Computed values

monoclinic Sn2GeAs4 in Pc
functional: r2SCAN+rVV10
calculated band gap: 0.3 eV

rhombohedral La2CuFeO6 in R-3
functional: r2SCAN+U
calculated band gap: 0.6 eV

cubic BaSnO3
functional: r²SCAN
calculated band gap: 1.6 eV
measured: band gap = 3.1 eV (perovskite)

ε1-Cu3Ge in Pmmn, no spin
functional: r2SCAN+rVV10
calculated band gap: 0.0 eV

monoclinic Na2CrCl4 in P21/c
functional: r2SCAN+U
calculated band gap: 1.8 eV

orthorhombic MnPdGe2 in Pmc21
functional: r²SCAN
calculated band gap: 0.0 eV

monoclinic Mg3MoN4 in C2
functional: DD-RSH-CAM with spin-orbit coupling
calculated band gap: 2.7 eV

K2Na2CdP2 in R-3m
functional: HSE
calculated band gap: 1.3 eV

SrPrEuNbO6 in P-1
functional: HSE
remark: 4f levels left out
calculated band gap: 1.6 eV

trigonal InAl3S6 in P31
functional: HSE
calculated band gap: 3.2 eV

hexagonal CaTe in P63/mmc
functional: r²SCAN
calculated band gap: 2.0 eV
measured: CaTe (Fm-3m): optical gap = 4.1 eV

tetragonal LaCo2As3 in I4/mmm
functional: r2SCAN+rVV10
calculated band gap: 0.0 eV

hexagonal TaMn2GeC2 in P63/mmc
functional: r²SCAN
calculated band gap: 0.0 eV

NaLaTc2O6 in Pmn21
functional: HSE
calculated band gap: 2.6 eV

monoclinic Co2Zr2TaN5 in C2/m
functional: r²SCAN
calculated band gap: 0.6 eV

monoclinic YCu3O3 in P2/c
functional: r²SCAN
calculated band gap: 0.5 eV